Simulation summary

1. Mg2Cd2Se3Te (space group P3m1), (11-20) surface, 4.4 Å film: DFT-PBE CBM depth below vacuum 3.5 eV
2. BiTaSe4 (space group P2/m), sheet, 1 layer: MACE-MPA-0 (machine-learned potential) (remark: doubtful: it includes the strain energy of another functional's geometry) ΔEf -0.5 eV/atom
3. (110)-oriented tetragonal BeZnSe2 surface (space group I-42d), 3.9 Å thick film: HSE06@PBE ionization energy 6.8 eV
4. tetragonal ordered Hf0.75Zr0.25O2 (space group I-42m): MACE-MPA-0 (machine-learned potential) atomic volume 11 Å³ per atom
5. orthorhombic CuInHfO4 (space group Imma): DFT-r2SCAN (remark: doubtful: a reported test of magnetic order or of stability may not show what is said of it) mass per unit volume 8.271 g/cm^3, mean NN distance 1.994 Å, a-axis lattice constant 6.508 Å, cell parameter along the b axis 7.177 Å, lattice parameter c 7.235 Å
6. SnWO4 (space group I41md): PET-OMat-S (machine-learned potential) frequency of the highest optical mode at Γ in the computed cell 732.8 cm-1
7. monoclinic ordered Sc2Se1.5Te1.5 (space group P2/m), isolated sheet, 1L: PBE+D3(BJ) ionization energy 5.4 eV
8. delafossite LaCuO2 (space group R-3m), (11-20) surface, 5.7 Å film: DFT-PBEsol theoretical lowest direct band-gap energy E_dir 1.742 eV
9. zinc-blende Si0.5Ge0.5: DFT-PBE theoretical band-gap energy 0.7 eV [experiment: Si0.5Ge0.5 (alloy, amorphous): optical gap = 1.45 eV (film, hydrogenated a-Si,Ge:H, about 50 at.% Ge, glow discharge, Tauc plot)]
10. rhombohedral ordered AlSe0.5S0.5 (space group R3m), isolated sheet, 1L: PBEsol+D3 (remark: doubtful) CBM depth below vacuum 4.4 eV
11. trigonal GaAl2P2As (space group P3m1): DFT-PBEsol a-axis lattice constant 3.909 Å, lattice parameter c 9.573 Å
12. hexagonal VSeS (space group P-6m2), Va_S⁰ center (site 1 of 2), 36 atoms per supercell: PBE+D3(BJ) density of electronic states g(E) within roughly 0.4 eV on either side of the Fermi level 0.538 states/eV per atom, spin polarization near the Fermi level -14.77 %, net magnetic moment of the simulation cell (spin only) 8.246 μ_B, largest on-site spin moment 0.700 μ_B
13. monoclinic MnCoBi2Sb2 (space group Pm): DFT-PBEsol density of electronic states g(E) within roughly 0.4 eV on either side of the Fermi level 0.590 states/eV per atom, spin polarization near the Fermi level -18.72 %, largest on-site spin moment 3.269 μ_B
14. (10-10)-oriented trigonal Ga5AlN6 surface (space group P31m), 14.3 Å thick film: HSE06@PBE CBM depth below vacuum 3.4 eV
15. trigonal GaAl2N3 (space group P3m1), Ga_Al⁰ center (site 3 of 4), 48 atoms per supercell: HSE06@PBE theoretical largest Eg near the Fermi energy 4.078 eV, theoretical gap between the highest occupied and lowest unoccupied levels 4.078 eV [experiment: GaAl2N3 (alloy, P63mc): band gap = 4.87 eV (film, optical transmittance and reflectance)]
16. Cu2HgSiSe4 (space group I-4), Ga substituting for Si, 1 in 4: DFT (LDA) theoretical gap between the highest occupied and lowest unoccupied levels 0.000 eV